First-principles data

crystal	symmetry	system	measured	theory	calculated band-gap energy [eV]
Ba4Cl3F5	Pm	-	-	GGA-PBEsol	5.64
Pt2SSe3	Pm, monoclinic	2D sheet, 1-layer slab	-	r²SCAN	1.60
In4Se3S	Cm, monoclinic	2D sheet, 2-layer slab	-	HSE06@PBE	1.80
Ga2TeSe	R3m, rhombohedral	2D sheet, 1-layer slab	GaTe0.5Se0.5 (alloy, monoclinic, C2/m): band gap = 1.8 eV (nanostructure, photoluminescence)	HSE06@PBE	1.93